DFT results

At the MACE-MPA-0 (machine-learned potential) level, Ba6GaN5 (space group P63/mcm) shows a G_VRH of 16.63 GPa, an isotropic Young's modulus in the Voigt–Reuss–Hill (VRH) scheme of 44.66 GPa, a c11 of 81.46 GPa, a c12 of 44.51 GPa, a c13 of 22.54 GPa and a c33 of 86.00 GPa.

At the r²SCAN level, ordered Cd₀.₅Zn₀.₅Se (space group P-4m2) shows a G_VRH of 21.16 GPa, an isotropic Young's modulus in the Voigt–Reuss–Hill (VRH) scheme of 56.64 GPa, an energy relative to the R3m phase of -12.92 meV/atom, a Voigt-Reuss-Hill Poisson ratio ν_VRH of 0.338 and a polycrystalline longitudinal elastic wave velocity v_l of 3.979 km s⁻¹.

Measurements on HfO2 (P21/c) find a shear modulus of 109.2 GPa (powder, sonic resonance at room temperature). Measurements on HfO2 (monoclinic, P21/c) find a Young's modulus of 240 GPa (298 K). Measurements on HfO2 (phase not stated) find a Poisson's ratio of 0.25 (bulk value). According to MACE-MPA-0 (machine-learned potential), anatase hafnium dioxide (space group I4₁/amd) has a G_VRH of 45.58 GPa, an isotropic Young's modulus in the Voigt–Reuss–Hill (VRH) scheme of 125.2 GPa, an energy relative to the P42/nmc phase of -42.03 meV/atom, a Voigt-Reuss-Hill Poisson ratio ν_VRH of 0.373, a polycrystalline longitudinal elastic wave velocity v_l of 5.253 km s⁻¹ and an aggregate shear-wave velocity V_S of 2.361 km s⁻¹.

According to GGA-PBEsol, ordered Hf₀.₅Ti₀.₅Se₂ (space group Pc) has a G_VRH of 29.17 GPa, an isotropic Young's modulus in the Voigt–Reuss–Hill (VRH) scheme of 75.92 GPa, a Voigt-Reuss-Hill Poisson ratio ν_VRH of 0.301, a polycrystalline longitudinal elastic wave velocity v_l of 3.887 km s⁻¹ and an aggregate shear-wave velocity V_S of 2.073 km s⁻¹.

At the MACE-MPA-0 (machine-learned potential) level, Sc2ZrO5 (space group Cmc21) shows a G_VRH of 63.96 GPa, an isotropic Young's modulus in the Voigt–Reuss–Hill (VRH) scheme of 168.2 GPa, a Voigt-Reuss-Hill Poisson ratio ν_VRH of 0.315, a polycrystalline longitudinal elastic wave velocity v_l of 7.811 km s⁻¹, an aggregate shear-wave velocity V_S of 4.059 km s⁻¹ and a Debye temperature (elastic) of 561.6 K.

According to GFN1-xTB (tight binding), Ga4Al2P3As3 (space group P3m1) has a G_VRH of 31.48 GPa, an isotropic Young's modulus in the Voigt–Reuss–Hill (VRH) scheme of 80.11 GPa, a c11 of 107.5 GPa, a c12 of 41.94 GPa, a c13 of 25.64 GPa and a c33 of 126.4 GPa.

Measurements on SnO2 (P42/mnm) find a shear modulus of 101.67 GPa (rutile, 298 K, Hill average from single-crystal constants, ultrasonic pulse), a Young's modulus of 230 GPa (typical, dense ceramic), a C11 of 261.7 GPa (cassiterite (rutile structure), 298 K), a C12 of 177.2 GPa (single crystal) and a C13 of 155.5 GPa (single crystal). At the GGA-PBEsol level, rutile stannic oxide shows a G_VRH of 89.43 GPa, an isotropic Young's modulus in the Voigt–Reuss–Hill (VRH) scheme of 232.5 GPa, a c11 of 233.1 GPa, a c12 of 164.2 GPa and a c13 of 144.7 GPa.

At the SevenNet-0 (machine-learned potential) level, In₃Al₃As₂Sb₄ (space group Cm) shows a G_VRH of 15.50 GPa and an isotropic Young's modulus in the Voigt–Reuss–Hill (VRH) scheme of 41.72 GPa.

According to SevenNet-0 (machine-learned potential), ordered Ba₃Ge₀.₅Sn₀.₅O (space group P4/mmm) has a G_VRH of 15.99 GPa, an isotropic Young's modulus in the Voigt–Reuss–Hill (VRH) scheme of 42.03 GPa, a c11 of 59.14 GPa, a c12 of 27.43 GPa, a c13 of 26.84 GPa and a c33 of 58.95 GPa.

According to SevenNet-0 (machine-learned potential), Li2TaNbS6 (space group R3) has a G_VRH of 8.06 GPa, an isotropic Young's modulus in the Voigt–Reuss–Hill (VRH) scheme of 20.25 GPa, a c11 of 41.36 GPa, a c12 of 11.22 GPa, a c13 of -0.06 GPa and a c33 of 26.05 GPa.

According to SevenNet-0 (machine-learned potential), Hf2Ti3TaN6 (space group Cm) has a G_VRH of 101.7 GPa, an isotropic Young's modulus in the Voigt–Reuss–Hill (VRH) scheme of 273.1 GPa, a Voigt-Reuss-Hill Poisson ratio ν_VRH of 0.343, a polycrystalline longitudinal elastic wave velocity v_l of 6.516 km s⁻¹, an aggregate shear-wave velocity V_S of 3.184 km s⁻¹ and a Debye temperature (elastic) of 485.3 K.

At the PET-OMat-S (machine-learned potential) level, Na₂PbSn (space group P6₃/mmc) shows a G_VRH of 3.89 GPa, an isotropic Young's modulus in the Voigt–Reuss–Hill (VRH) scheme of 11.04 GPa, a c11 of 37.00 GPa, a c12 of 35.22 GPa, a c13 of 9.45 GPa and a c33 of 33.89 GPa.